DFT results

Cu₄CdCaO₆ in #25 (-1.5% biaxial strain in the (100) plane) was studied in PET-OMAD-S (machine-learned potential) (remark: without LO-TO splitting), where its highest optical phonon frequency at Γ equals 616 1/cm.
Within DFT (PBEsol), SnNi in #194 (-0.75% uniaxial strain along [0001]) (remark: without LO-TO splitting) is found to have a highest optical phonon frequency at Γ of 270 1/cm.
Within GAM, hafnium silicate in #186 (remark: without LO-TO splitting) is found to have a highest optical phonon frequency at Γ of 1102 1/cm. In experiments on HfSiO4 (I41/amd), the highest zone-centre phonon is 1022 cm⁻¹ (powder, Raman spectroscopy).
SnIrCa in #129 (at 1.5 GPa) was studied in HSE06 hybrid DFT (remark: without LO-TO splitting), where its highest optical phonon frequency at Γ equals 216 1/cm.